Calculated properties

α′-Ag3In (space group Pm-3m), -0.5% uniaxial strain along [111]; HISS (remark: doubtful: the k-mesh, or the interpolation on it, may be too coarse; without LO-TO splitting); highest phonon wavenumber at q = 0 (without LO–TO splitting) 149 cm^-1
PtHfSi (space group Pnma); DFT-LDA; volume 15 Å³ per atom; vs experimental value: volume 15.91 Å³/atom (diffraction)
CrNi5 (space group Cmmm); optB88-vdW; computed energy band gap 0.0 eV
CoRuSrAs2 (space group I-4m2); r2SCAN meta-GGA; basal-plane ρe-ph at 300 K 32.02 μΩ-cm; phonon-limited electrical resistivity ρc at 300 K 80.97 μΩ-cm; total EPC strength λ 0.329; conduction-electron mean free path at 300 K 5.769 nm
In4Sb3Bi (space group P-43m); r2SCAN meta-GGA (remark: without LO-TO splitting); highest phonon wavenumber at q = 0 (without LO–TO splitting) 168 cm^-1
In2GaAlAs3P (space group Cm), -2% biaxial strain in the (001) plane; DFT (PBEsol); min. optical phonon freq. at Γ (imag. as negative) 44.08 cm^-1
CaAu2GeS4 (space group I222), on the lattice of CaAg2GeS4; r2SCAN meta-GGA; mean nearest-neighbour (NN) spacing 2.353 angstrom; avg. NN distance at the Au site (5 neighbors) 2.666 angstrom
SbGaF6 (space group R-3), on the lattice of SbAlF6; PET-MAD-S 1.6+D3(BJ) (machine-learned potential); min. optical phonon freq. at Γ (imag. as negative) 101.6 cm^-1